Calculated properties

DFT-LDA predicts that TaMo in Cmmm has a near-Fermi-level density of states (DOS, window half-width ≈ 0.2 eV) of 0.642 states/eV per atom and an average v$_F$ of 7.225 10⁵ m/s.

MACE-MPA-0 (machine-learned potential) gives LaPb2TaO6 in C2/m a bulk modulus B$_0$ of 105 GPa.

GGA-PBE gives cubic B$_4$P$_3$Sb in P$\bar{4}$3m (remark: doubtful) an effective mass of electrons of 0.30 m_e.

Experimentally, unstrained BN (hexagonal, P63/mmc) has a band gap of 6.4 eV (approximate). HSE gives h-BN (+3% axial strain in the [0001] direction) a calculated band-gap energy of 4.97 eV.

DFT-LDA gives cubic CsF$_3$Hf in Pm$\bar{3}$m an average volume per atom of 16.1 Å³ per atom.

GGA-PBE predicts that trigonal CaSb$_2$Zn$_2$ in P$\bar{3}$m1 (remark: without LO-TO splitting) has a highest-frequency Γ mode without LO–TO splitting of 189 cm^-1.

GGA-PBEsol predicts that trigonal HfPb$_3$S$_9$Zr$_2$ in P3m1 has a hole conductivity effective mass (directional harmonic mean) of 0.753 m_e.

PET-OMAD-S (machine-learned potential) predicts that orthorhombic Mg$_2$Pb$_2$SeTe$_3$ in Fmm2 has a frequency of the lowest Γ-point optical mode (negative values denote imaginary frequencies) of 35.32 cm^-1.

PBE+D3(BJ) gives rhombohedral P$_2$PbSi in R3m (P = 1 GPa) a calculated band-gap energy of 0.00 eV.

GGA-PBEsol gives BiSbSeTe2 in Imm2 a near-Fermi-level density of states (DOS, window half-width ≈ 0.2 eV) of 0.647 states/eV per atom.

In the lab, O4TaY (C2/c) shows an optical gap of 5.0 eV (single crystal, absorption edge from Tauc plots of polarized transmittance). HSEsol predicts that tetragonal O$_4$TaY in P$\bar{4}$m2 has a calculated minimum vertical band gap of 4.224 eV.

LAK predicts that hexagonal AlGeHfN in P$\bar{6}$m2 (P = 1.5 GPa) has a calculated band-gap energy of 0.00 eV.

optB88-vdW gives In2Al3Sb2As3 in R3m a calculated band-gap energy of 0.00 eV.

Experimentally, BiCuS2 (Pnma) has a band gap of 1.65 eV. HSE03 predicts that emplectite BiCuS$_2$ has a calculated band-gap energy of 1.10 eV.

GGA-PBEsol gives rhombohedral Al$_2$GaO$_6$Sc in R3 a density of 4.663 g/cm³, an average nearest-neighbor distance of 1.897 Å, a unit cell dimension a of 4.969 Å, a length of lattice vector c of 13.22 Å and an average of the 6 shortest interatomic distances from the Ga site of 2.010 Å.

PBE+U predicts that trigonal Mn$_5$Na$_4$O$_{12}$ in P$\bar{3}$ has a formation energy per atom of -1.81 eV per atom.